crystal & symmetry & case & measured & method & remark & result \\
\hline
WSeS & No. 12 & isolated sheet, N = 2 layers & WSeS (alloy, P63/mmc): optical gap 1.77 eV (1 layer, micro-photoluminescence peak) & HSE06@PBE & - & computed smallest direct gap 2.111 eV \\
face-centered cubic Al (001) & - & film thickness 6.0 Å & - & PBE & doubtful & density of states within about 0.2 eV of the Fermi level 0.379 states/eV per atom \\
SnSi$_{2}$ (110) & No. 141 & film thickness 5.2 Å & - & r2SCAN & - & computed band gap 0.00 eV \\
rock salt SnP & No. 225 & Bi$_\text{Sn}$ center, site fraction 1/16 & - & r2SCAN & doubtful & substitution energy 0.33 eV \\
Hf2GeSiO8 & I-4 & - & - & PBEsol & - & shear modulus (Hill average) 103.7 GPa; Young's modulus (Hill average) 272.8 GPa; elastic constant C11 442.6 GPa; elastic constant C12 196.3 GPa; elastic constant C13 150.3 GPa; elastic constant C33 356.3 GPa \\
In$_{3}$Ga$_{2}$P$_{2}$As$_{3}$ (11$\bar{2}$0) & No. 160 & film thickness 8.2 Å & - & HSE06 & - & computed smallest direct gap 1.833 eV \\
NiCuAl & No. 107 & - & - & PBEsol & - & lattice constant a 2.909 Å; lattice constant c 8.275 Å; density 7.076 g/cm³; mean distance to the nearest neighbour 2.452 Å; shortest distance between two atoms 2.432 Å \\
CsRb & P21/m & (010) surface, 12.6 Å film & - & PBEsol & doubtful: the k-mesh, or the interpolation on it, may be too coarse & density of states within about 0.2 eV of the Fermi level 1.055 states/eV per atom \\
Ag & - & thin (11$\bar{2}$0)-oriented layer, with a thickness of about 7 Å & - & PBE & - & work function 4.28 eV \\
HfTa$_{2}$C$_{3}$ & No. 139 & - & - & MACE-MPA-0 (machine-learned potential) & - & volume 11.6 Å³/atom \\
MnFeTe$_{2}$ (10$\bar{1}$0) & No. 164 & film thickness 10.6 Å & - & PBEsol & - & mean distance to the nearest neighbour 2.567 Å; distance between the film's outermost nuclei 9.506 Å; shortest distance between two atoms 2.476 Å \\
ZrSeTe & No. 156 & isolated sheet, 1-layer slab & - & PBEsol & doubtful & work function 5.00 eV \\
Ti3Pt3Ge2Si & I-4m2 & - & - & PET-OMat-S+D3(BJ) (machine-learned potential) & - & volume 17.1 Å³/atom \\
Sn$_{2}$PtS$_{3}$Se$_{3}$ & No. 8 & isolated sheet, N = 2 layers & - & PBE & doubtful & ionization energy 5.92 eV \\
PdAu & - & thin (110)-oriented layer, approximately 10 Å thick, {100} in cubic notation, with platinum replacing the outermost gold & - & PBEsol & - & density of states within about 0.2 eV of the Fermi level 1.463 states/eV per atom \\
Si$_{3}$C$_{5}$ & No. 215 & - & - & PBEsol & doubtful & energy of mixing from Si and C in the Fd-3m structure 151.8 meV/atom \\
SiSn & R-3m & (10-11) surface, 3.6 Å film, hydrogen-capped & - & PBEsol & - & distance between the film's outermost nuclei other than H 2.268 Å; shortest distance between two atoms other than H 2.420 Å \\
Sr6GaN5 & P63/mcm & - & - & r²SCAN+D3(BJ)-ATM & - & computed widest gap near the Fermi level 0.707 eV; computed gap between filled and empty levels 0.525 eV \\
Ge$_{3}$Si$_{3}$N$_{8}$ & No. 174 & N$_\text{Ge}^{0}$ center, supercell size: 28 atoms & - & r2SCAN & - & mean outward shift of the defect site's first shell of neighbours -0.185 Å; largest shift of a host atom 0.340 Å \\
MoAs$_{2}$ & No. 139 & V$_\text{As}^{0}$ center, 27-atom cell, As-rich growth conditions & - & LDA & doubtful: it includes the strain energy of another functional's geometry & defect formation energy -1.36 eV \\
IrCu$_{2}$Al$_{3}$ & No. 65 & - & - & PBEsol & - & energy of formation -0.47 eV/atom \\
RuAl & P4/mmm & neutral Ru-on-Al antisite, under -2.4% of biaxial strain in the (001) plane, 32-atom cell, Al-rich & - & AM05 & doubtful: it includes the strain energy of another functional's geometry & defect formation energy 3.63 eV \\
Ni2Al5 & P63/mmc & Pt substituting for Ni (9-fold site), 1 in 8 & - & PBEsol & - & substitution energy -0.65 eV \\
ilmenite-type MnGeO3 & R-3 & - & ordered moment 4.6 μB (for Mn, at 4.2 K, by neutron diffraction, on a powder) & HSE06 & - & computed widest gap near the Fermi level 3.408 eV; computed gap between filled and empty levels 3.408 eV; largest spin moment on one atom 4.554 μB \\